In the lab, TiO2 (I41/amd) shows a thermal conductivity of 13.9 W/(m K) (film, 345 nm, in the basal plane, 295 K, beam-offset time-domain thermoreflectance) and a thermal conductivity of 4.3 W/(m K) (film, 345 nm, along c, 295 K, time-domain thermoreflectance). In the lab, TiO2 (anatase, I41/amd) shows a thermal conductivity of 5.7 W/(m K) (300 nm polycrystalline sputtered film, through-thickness, electrical conductivity below 3 S/m, pulsed light heating thermoreflectance). We ran DFT-r2SCAN on anatase TiO2 in I41/amd (+2% biaxial strain in the (100) plane) and found that its wavenumber of the lowest-lying optical phonon at the Brillouin zone centre (negative if imaginary) is 115.0 cm⁻¹, its mean phonon thermal conductivity κph at a temperature of 300 K is 9.143 W m-1 K-1, its lattice contribution to the thermal conductivity normal to the c axis at room temperature is 10.89 W m-1 K-1, its c-axis lattice thermal conductivity at room temperature is 5.655 W m-1 K-1 and its directionally averaged lattice thermal conductivity at room temperature without isotope scattering is 9.168 W m-1 K-1.
When NaLaSn2O6 in R3, no. 146 is calculated with DFT-HSE06, the wavenumber of the lowest-lying optical phonon at the Brillouin zone centre (negative if imaginary) is -45.37 cm⁻¹.
When Al7As4Sb3 in R3m, no. 160 is calculated with DFT-r2SCAN, the wavenumber of the lowest-lying optical phonon at the Brillouin zone centre (negative if imaginary) is 35.29 cm⁻¹, the mean phonon thermal conductivity κph at a temperature of 300 K is 35.09 W m-1 K-1, the lattice contribution to the thermal conductivity normal to the c axis at room temperature is 41.70 W m-1 K-1, the c-axis lattice thermal conductivity at room temperature is 21.86 W m-1 K-1 and the directionally averaged lattice thermal conductivity at room temperature without isotope scattering is 35.64 W m-1 K-1.
We ran rev-vdW-DF2 on ordered PbGe0.25Sn0.75 in P-43m, no. 215 and found that its wavenumber of the lowest-lying optical phonon at the Brillouin zone centre (negative if imaginary) is 12.28 cm⁻¹.
We ran DFT-r2SCAN on Na2YAuI5Br in P1, no. 1 and found that its wavenumber of the lowest-lying optical phonon at the Brillouin zone centre (negative if imaginary) is 26.67 cm⁻¹.
When Y2AsN in P4/mmm, no. 123 (at 10 GPa) is calculated with DFT-PBEsol, the wavenumber of the lowest-lying optical phonon at the Brillouin zone centre (negative if imaginary) is -136.6 cm⁻¹.
When FrLiMgTeSe in C2221 is calculated with DFT-r2SCAN, the wavenumber of the lowest-lying optical phonon at the Brillouin zone centre (negative if imaginary) is 35.47 cm⁻¹, the average electronic part of the relative permittivity is 4.273 and the zero-frequency electronic refractive index (directional average) is 2.067.
When Mg2Zr2Al in I4/mmm, no. 139 is calculated with DFT-HSE06, the wavenumber of the lowest-lying optical phonon at the Brillouin zone centre (negative if imaginary) is 104.6 cm⁻¹.
We ran PET-OMat-S (machine-learned potential) on Pt3Sn2S2 in R-3m, no. 166 and found that its wavenumber of the lowest-lying optical phonon at the Brillouin zone centre (negative if imaginary) is -37.47 cm⁻¹.
We ran PET-OMAD-S (machine-learned potential) on Sr4Zn in I4/mmm, no. 139 and found that its wavenumber of the lowest-lying optical phonon at the Brillouin zone centre (negative if imaginary) is 42.56 cm⁻¹.
We ran DFT-r2SCAN on Ti3TaN in Pm-3m, no. 221 and found that its wavenumber of the lowest-lying optical phonon at the Brillouin zone centre (negative if imaginary) is 183.1 cm⁻¹.
When K2Li4BiSb in Pmm2, no. 25 is calculated with PET-MAD-S 1.6 (machine-learned potential), the wavenumber of the lowest-lying optical phonon at the Brillouin zone centre (negative if imaginary) is 68.27 cm⁻¹.
When Sr2AuO2Cl in R-3m is calculated with r2SCAN+D3(BJ), the wavenumber of the lowest-lying optical phonon at the Brillouin zone centre (negative if imaginary) is 55.95 cm⁻¹, the average electronic part of the relative permittivity is 3.569, the zero-frequency electronic refractive index (directional average) is 1.889 and the birefringence n∥ − n⊥ relative to the optic axis is -0.032.
We ran DFT-HSE06 on indium sulfide in R-3c, no. 167 (+1% biaxial strain in the (10-10) plane) and found that its wavenumber of the lowest-lying optical phonon at the Brillouin zone centre (negative if imaginary) is 62.52 cm⁻¹.
When BaBS3 in P1, no. 1 is calculated with SevenNet-0 (machine-learned potential), the wavenumber of the lowest-lying optical phonon at the Brillouin zone centre (negative if imaginary) is 34.90 cm⁻¹.
When platinum diselenide in R-3m, no. 166 (at 0.5 GPa) is calculated with r2SCAN+D3(BJ), the wavenumber of the lowest-lying optical phonon at the Brillouin zone centre (negative if imaginary) is 178.7 cm⁻¹.
We ran DFT-PBEsol on Ti3C in R-3c and found that its wavenumber of the lowest-lying optical phonon at the Brillouin zone centre (negative if imaginary) is 66.80 cm⁻¹.
We ran GFN1-xTB (tight binding) on ruthenium (+3% uniaxial strain along [11-20], other dimensions held) and found that its wavenumber of the lowest-lying optical phonon at the Brillouin zone centre (negative if imaginary) is 146.2 cm⁻¹.
When aluminum vanadate in Fd-3m, no. 227 is calculated with DFT-HSE06, the wavenumber of the lowest-lying optical phonon at the Brillouin zone centre (negative if imaginary) is 153.6 cm⁻¹.
We ran DFT-PBEsol on CdGa4Bi4Te in R3m, no. 160 and found that its wavenumber of the lowest-lying optical phonon at the Brillouin zone centre (negative if imaginary) is 21.14 cm⁻¹.
We ran DFT-r2SCAN on InGaAlN3 in P3m1 and found that its wavenumber of the lowest-lying optical phonon at the Brillouin zone centre (negative if imaginary) is 96.44 cm⁻¹, its mean phonon thermal conductivity κph at a temperature of 300 K is 68.01 W m-1 K-1, its lattice contribution to the thermal conductivity normal to the c axis at room temperature is 81.02 W m-1 K-1, its c-axis lattice thermal conductivity at room temperature is 41.98 W m-1 K-1 and its directionally averaged lattice thermal conductivity at room temperature without isotope scattering is 69.87 W m-1 K-1.
When ordered Ga0.2Al0.8N in Imm2, no. 44 is calculated with PET-OMAD-S (machine-learned potential), the wavenumber of the lowest-lying optical phonon at the Brillouin zone centre (negative if imaginary) is 152.8 cm⁻¹, the mean phonon thermal conductivity κph at a temperature of 300 K is 99.98 W m-1 K-1 and the directionally averaged lattice thermal conductivity at room temperature without isotope scattering is 103.3 W m-1 K-1.
We ran DFT-PBEsol on Cd2Al in P-62m, no. 189 and found that its wavenumber of the lowest-lying optical phonon at the Brillouin zone centre (negative if imaginary) is 28.25 cm⁻¹.
We ran DFT-PBEsol on NaBrF2 in P63/mmc (on the lattice of NaClF2) and found that its wavenumber of the lowest-lying optical phonon at the Brillouin zone centre (negative if imaginary) is -51.03 cm⁻¹, its average electronic part of the relative permittivity is 2.529 and its zero-frequency electronic refractive index (directional average) is 1.590.
When 3R-LaCuO2 (+3% uniaxial strain along [11-20], other dimensions held) is calculated with DFT-HSE06, the wavenumber of the lowest-lying optical phonon at the Brillouin zone centre (negative if imaginary) is 107.8 cm⁻¹.
We ran rVV10 on beta-vanadium pentoxide in P21/m, no. 11 (+2.4% biaxial strain in the (001) plane, other dimensions held) and found that its wavenumber of the lowest-lying optical phonon at the Brillouin zone centre (negative if imaginary) is 62.56 cm⁻¹.
We ran r2SCAN+D3(BJ)-ATM on delafossite ScCuO2 in R-3m (-2.4% uniaxial strain along [1-100], other dimensions held) and found that its wavenumber of the lowest-lying optical phonon at the Brillouin zone centre (negative if imaginary) is 136.2 cm⁻¹, its average electronic part of the relative permittivity is 5.598 and its zero-frequency electronic refractive index (directional average) is 2.366.
We ran DFT-PBEsol on HgBe4SSe4 in R3m, no. 160 and found that its wavenumber of the lowest-lying optical phonon at the Brillouin zone centre (negative if imaginary) is 22.08 cm⁻¹.
We ran DFT-PBEsol on Al3BN4 in P-43m, no. 215 (+0.5% biaxial strain in the (110) plane) and found that its wavenumber of the lowest-lying optical phonon at the Brillouin zone centre (negative if imaginary) is 329.8 cm⁻¹, its average electronic part of the relative permittivity is 4.907 and its zero-frequency electronic refractive index (directional average) is 2.215.
When MgAg2SnSe4 in I-42m, no. 121 (-0.5% biaxial strain in the (100) plane) is calculated with DFT-PBEsol, the wavenumber of the lowest-lying optical phonon at the Brillouin zone centre (negative if imaginary) is 29.98 cm⁻¹.
We ran DFT-r2SCAN on CdAl2S4 in P-42m and found that its wavenumber of the lowest-lying optical phonon at the Brillouin zone centre (negative if imaginary) is 84.66 cm⁻¹.
When InAsS4 in I-4, no. 82 is calculated with DFT (LDA), the wavenumber of the lowest-lying optical phonon at the Brillouin zone centre (negative if imaginary) is 74.15 cm⁻¹.